First-principles data

CuIn2SnO6 in P-6m2, (0001) biaxial strain, ε = -0.5% by DFT (PBEsol) -> total magnetic moment per atom 0.10 Bohr magnetons per atom
Rb4VS4 in P-43m, +2% biaxial strain in the (110) plane by HSE06 hybrid DFT -> total magnetic moment per atom 0.11 Bohr magnetons per atom
Ba2Mg2FeF10 in C2/m by r2SCAN meta-GGA -> total magnetic moment per atom 0.27 Bohr magnetons per atom
manganese(II) selenide in P63/mmc, 8 GPa by r2SCAN meta-GGA (remark: not the ground state) -> total magnetic moment per atom 2.46 Bohr magnetons per atom
CrCTe in Pmn21, (010) biaxial strain, ε = +2% by DFT (PBE) -> total magnetic moment per atom 0.72 Bohr magnetons per atom
DyLaRu6C4 in P6/mmm, (11-20) biaxial strain, ε = +1.2% by r2SCAN meta-GGA -> total magnetic moment per atom 0.41 Bohr magnetons per atom
nickel in Fm-3m by rSCAN -> total magnetic moment per atom 0.72 Bohr magnetons per atom [measured: saturation moment per atom 0.606 μB (fcc, 0 K)]
Ca2CuFeO4 in P4/mmm, (001) biaxial strain, ε = +2.4% by PBE+rVV10L -> total magnetic moment per atom 0.43 Bohr magnetons per atom
stannite-type Cu2FeGeSe4 by HSE06 hybrid DFT -> total magnetic moment per atom 0.00 Bohr magnetons per atom
Cd3MnO4 in Pm-3m by DFT-LDA -> total magnetic moment per atom 0.00 Bohr magnetons per atom
RuCo in R-3m by SCAN (remark: not the ground state; doubtful) -> total magnetic moment per atom 1.15 Bohr magnetons per atom
MnPd3B2C2 in P-6m2 by DFT (PBE) -> total magnetic moment per atom 0.21 Bohr magnetons per atom
CsMo2O6 in Fd-3m by DFT (PBE) -> total magnetic moment per atom 0.11 Bohr magnetons per atom
FeCoPdNi in Pmmm, -2% uniaxial strain along [100] by DFT (PBEsol) -> total magnetic moment per atom 1.37 Bohr magnetons per atom [measured: unstrained Fe0.25Co0.25Ni0.25Pd0.25 (alloy, Fm-3m): saturation moment per atom 1.458 μB (50 K, isothermal magnetization curve)]
Mn4FeNiB4 in C2/m by WC -> total magnetic moment per atom 0.65 Bohr magnetons per atom
BaSrRu2O6 in P4/mmm, -4.5% biaxial strain parallel to (001), zero out-of-plane strain by WC (remark: doubtful) -> total magnetic moment per atom 0.25 Bohr magnetons per atom
CoC2N2S2, 2D sheet, uniaxially strained in-plane by +6%, normal to a shortest lattice vector by r2SCAN meta-GGA -> total magnetic moment per atom 0.43 Bohr magnetons per atom
Cr2CN in R-3m, FM spin arrangement by DFT (PBEsol) -> total magnetic moment per atom 0.71 Bohr magnetons per atom
SrFeCO2 in P4/mmm, uniaxially strained by +1.5% along [001] by DFT-LDA -> total magnetic moment per atom 0.34 Bohr magnetons per atom
SbCo2GaO6 in R3 by r2SCAN meta-GGA -> total magnetic moment per atom 0.20 Bohr magnetons per atom
Zr4Fe6AlSb in P-3m1, ↑↓↑↓ spin stacking of (0001) planes by DFT (PBEsol) -> total magnetic moment per atom 0.00 Bohr magnetons per atom
PtCrO3 in R-3 by r2SCAN meta-GGA -> total magnetic moment per atom 0.00 Bohr magnetons per atom
CoNiAl2 in P4/mmm, +1.5% shear strain between [100] and [001] by PW91 -> total magnetic moment per atom 0.13 Bohr magnetons per atom
ZrCuSiAs-type LaMnAsO, 4 GPa by optB88-vdW+U -> total magnetic moment per atom 0.00 Bohr magnetons per atom
R-phase BFO, uniaxially strained by +2% along [0001] by r²SCANh -> total magnetic moment per atom 0.00 Bohr magnetons per atom [measured: BiFeO3 (perovskite): saturation moment per atom 0.01 μB (in a saturating field, 5 K, weak ferromagnetism of canted antiferromagnet, epitaxial film, SQUID magnetometry)]
FeZnAsCl in Cm, (001) biaxial strain, ε = +1.2% by DFT-LDA -> total magnetic moment per atom 0.00 Bohr magnetons per atom
Sr2FeTeO6 in Fm-3m by DFT (PBEsol) -> total magnetic moment per atom 0.41 Bohr magnetons per atom
Cu3Au-type MnNi3, uniaxially strained by +2% along [111] by DFT-LDA -> total magnetic moment per atom 1.24 Bohr magnetons per atom [measured: unstrained MnNi3 (Cu3Au type, Pm-3m): saturation moment per atom 1.1 μB (0 K, ordered state)]
FeTaS4 in Cmmm by DFT-LDA -> total magnetic moment per atom 0.00 Bohr magnetons per atom
LaCr4Cu3O12 in Immm by r2SCAN meta-GGA -> total magnetic moment per atom 0.00 Bohr magnetons per atom
Gd2Fe2CoSi9 in Cmcm by PBE+U -> total magnetic moment per atom 1.04 Bohr magnetons per atom
GdLaRu4Si4 in Cmmm, (010) biaxial strain, ε = +1% by DFT (PBEsol) -> total magnetic moment per atom 0.71 Bohr magnetons per atom